Simulation summary

* Cu3TaTe3Se in R3m, biaxially strained by +1.2% in the (10-10) plane: PBEsol (remark: doubtful) shortest center-to-vertex distance in the Cu coordination polyhedron 2.424 Å, out-of-plane strain normal to (10-10) -0.710 %
* Ta2WCN2 in Amm2, +3% uniaxial strain parallel to [010]: PBE D(E) averaged from about 0.2 eV below to about 0.2 eV above EF 0.155 states/eV per atom, strain energy 12.99 meV atom⁻¹, uniaxial normal stress (compression negative) 11.95 GPa
* In2NP in Pmc21, +2% uniaxial strain along [100], other dimensions held: PBEsol strain energy 3.600 meV atom⁻¹, uniaxial normal stress (compression negative) 2.855 GPa
* Ni2CuZn3 in P4/mmm, +1% biaxial strain in the (110) plane: RPBE D(E) averaged from about 0.2 eV below to about 0.2 eV above EF 0.423 states/eV per atom, strain energy 1.913 meV atom⁻¹, half-trace of the in-plane stress tensor (compression negative) 2.227 GPa
* WO3 in Cmcm, biaxially strained by +2.4% in the (010) plane: PBE unit-cell parameter a 5.645 Å, lattice constant b 5.418 Å, unit cell dimension c 7.718 Å, ρ 6.522 g/cm^3, average nearest-neighbour interatomic distance 1.839 Å, shortest center-to-vertex distance in the O coordination polyhedron 1.803 Å; vs experimental value: unstrained WO3 (P21/c): density = 7.16 g/cm³ (crystalline, approximate)
* Heusler Ni2MnIn: PBE cell volume per atom 13.9 Å3/atom; vs experimental value: volume = 13.96 Å³/atom (diffraction)
* InGaAsN in I212121: PBE density of states at the Fermi level 0.007 states/eV per atom
* Ta3Ag in Pm-3n: PBEsol cell volume per atom 17.4 Å3/atom
* GaSb-I, at p = 4 GPa: PBE+D3(BJ) calculated bandgap 0.46 eV; vs experimental value: GaSb (zinc blende, F-43m) at ambient pressure: band gap = 0.72 eV (300 K, optical absorption)
* LuAl2GaO6 in R3: PBEsol electron effective mass 0.36 m_0
* anti-Ruddlesden–Popper Ba4As2O in I4/mmm, +1.6% biaxial strain in the (100) plane: PBEsol+D3 hole effective mass mh* harmonically averaged over directions 0.269 m_0, strain energy 5.078 meV atom⁻¹, half-trace of the in-plane stress tensor (compression negative) 1.533 GPa
* CoCu in Fd-3m: MEAM (force field) VRH shear modulus G 67.76 GPa, Hill Young's modulus EH 182.3 GPa, highest Γ-point phonon frequency of the simulation cell 242.6 cm^-1, ΔE vs. R-3m order 3.262 meV atom⁻¹, Poisson's ratio (Voigt–Reuss–Hill average) 0.345, polycrystalline longitudinal sound velocity 5.717 km/s